Simulation summary

hybrid DFT (HSE06) gives cubic TaMgSrBaO6 in F-43m a density of states within about 0.4 eV of the Fermi level of 0.502 states/eV per atom. vdW-DF-cx gives a (100)-oriented tetragonal Bi4Y5Se surface in I4/m (14.5 Å thin film) a work function of 3.4 eV. SevenNet-0 (machine-learned potential) predicts that Cd4AlGa3As4S4 in R3m has a formation energy of -0.5 eV per atom. hybrid DFT (HSE06) predicts that a (001)-oriented orthorhombic ZnSr surface in Pnma (9.3 Å thin film) has a calculated band gap of 0.0 eV. DFT (r2SCAN) predicts that the (100) surface of YRh2B2C in I4/mmm (3.7 Å film) has a density of states within about 0.2 eV of the Fermi level of 0.369 states/eV per atom. vdW-DF3-opt1 predicts that Sn3Ge2 in C2 has a density of states within about 0.4 eV of the Fermi level of 0.114 states/eV per atom. hybrid DFT (HSE06) gives orthorhombic Al2CoMn2B2 in Cmmm (remark: doubtful: it includes the strain energy of another functional's geometry) a formation energy of -0.1 eV per atom. DFT (r2SCAN) predicts that a (100)-oriented tetragonal Al2ZrSi surface in I4/mmm (7.7 Å thin film) has a surface energy of 1.7 J/m². r2SCAN+rVV10 predicts that a (100)-oriented orthorhombic ZnCdO2 surface in Pna2_1 (5.9 Å thin film) has an ionization potential of 5.7 eV. hybrid DFT (HSE06) gives a N atom occupying a C lattice site (next to 2 Ge and 2 Si) in monoclinic Ge3Si7C2 in Cm (1 in every 6 substituted) a density of states within about 0.4 eV of the Fermi level of 0.075 states/eV per atom. r2SCAN+SOC predicts that tetragonal AlZnCu2Se4 in I-42m has a density of states within about 0.4 eV of the Fermi level of 0.501 states/eV per atom. DFT (LDA) predicts that tetragonal AlMnSi in P4/nmm has a density of states within about 0.2 eV of the Fermi level of 0.588 states/eV per atom, a spin polarisation near the Fermi level of -59.63 % and a largest spin moment on one atom of 1.750 μB. PET-OMAD-S (machine-learned potential) predicts that the (101) surface of TaNb4Ga3 in I4/mcm (11.3 Å film) has a surface energy of 2.2 J/m². Measurements on Mg0.25Zn0.75O (alloy, wurtzite, P63mc) find a band gap of 3.8 eV (film, 300 K, optical absorption). DFT (r2SCAN) gives a (100)-oriented monoclinic Zn3MgO4 surface in C2/m (11.0 Å thin film) a calculated band gap of 2.1 eV. DFT-PBEsol predicts that a (010)-oriented orthorhombic AlNb5 surface in Cmmm (13.6 Å thin film) has a density of states within about 0.2 eV of the Fermi level of 1.030 states/eV per atom. CHGNet 0.3.0 (machine-learned potential) predicts that monoclinic Co3FeSi2 in C2/m has a volume of 11 Å³ per atom. DFT-PBEsol predicts that a Ga atom occupying a Si lattice site in wurtz-stannite CdAg2SiS4 (1 in every 4 substituted) has a substitution energy of 0.8 eV. DFT (r2SCAN) gives a Co atom occupying an Al lattice site in G-phase Al12Mn (x_Co = 8.33%) a density of states within about 0.4 eV of the Fermi level of 0.458 states/eV per atom. PBEsol+DMFT predicts that a (101)-oriented tetragonal Cr2La3N6 surface in I4/mmm (7.5 Å thin film) has a largest lasting moment of a d shell in the paramagnet of 1.446 μB and a largest instantaneous moment of a d shell of 2.261 μB. DFT-PBEsol gives a sheet of 1T-CrTe2 in P-3m1 (1 layer) a net magnetic moment of 0.8 μB per atom. DFT (r2SCAN) gives a neutral O vacancy defect in hexagonal LaH3O3 in P6_3/m (28 atoms per supercell) a mean outward shift of the defect site's first shell of neighbours of -0.991 Å and a largest shift of a host atom of 0.991 Å. DFT-PBEsol predicts that a neutral Sr vacancy defect in monoclinic SnZrSr2O6 in C2/m (30 atoms per supercell) has a net spin moment of the cell of 1.978 μB and a largest spin moment on one atom of 0.173 μB. r2SCAN-L predicts that D019 SnTi3 in P6_3/mmc has a density of states within about 0.4 eV of the Fermi level of 1.213 states/eV per atom. DFT (r2SCAN) gives rhombohedral Sc4Y4As4Bi3Sb in R3m a density of 6.434 g/cm³, a mean distance to the nearest neighbour of 2.871 Å, a lattice constant a of 8.287 Å, a lattice constant c of 20.62 Å, a mean distance from Sb to its 6 nearest neighbours of 3.025 Å and a mean distance from Bi to its 6 nearest neighbours of 3.047 Å. DFT (r2SCAN) gives a Mg atom occupying a Ca lattice site in hexagonal Cu4NiCa in P-6m2 (x_Mg = 16.7%) a density of states within about 0.4 eV of the Fermi level of 0.360 states/eV per atom. DFT-PBEsol gives an As atom occupying a Te lattice site (6-fold site) in monoclinic AgTeO3 in P2_1/m (1 in every 8 substituted) a substitution energy of -0.3 eV. DFT-PBEsol predicts that a neutral N interstitial in Y3TiGa12 in P4/mmm (32-atom cell) has a density of states within about 0.4 eV of the Fermi level of 0.403 states/eV per atom. DFT-PBEsol predicts that a (101)-oriented tetragonal CuHfGe2 surface in P4/nmm (3.5 Å thin film) has a surface energy of 1.6 J/m². r2SCAN+SOC gives the (110) surface of HfZr4Zn in P4/mmm (8.9 Å film) a density of states within about 0.2 eV of the Fermi level of 1.520 states/eV per atom. DFT (LDA) predicts that hexagonal Mo4NbTaP6 in P-6m2 has a density of states within about 0.4 eV of the Fermi level of 0.439 states/eV per atom. EAM (force field) predicts that a (001)-oriented monoclinic MoTa3 surface in P2_1/m (11.0 Å thin film) has a surface energy of 2.6 J/m². hybrid DFT (HSE06) predicts that a neutral Ga vacancy defect (site 1 of 3) in rhombohedral Ga3In2P3As2 in R3m (40 atoms per supercell) has a calculated widest gap near the Fermi level of 0.807 eV and a calculated gap between filled and empty levels of 0.000 eV.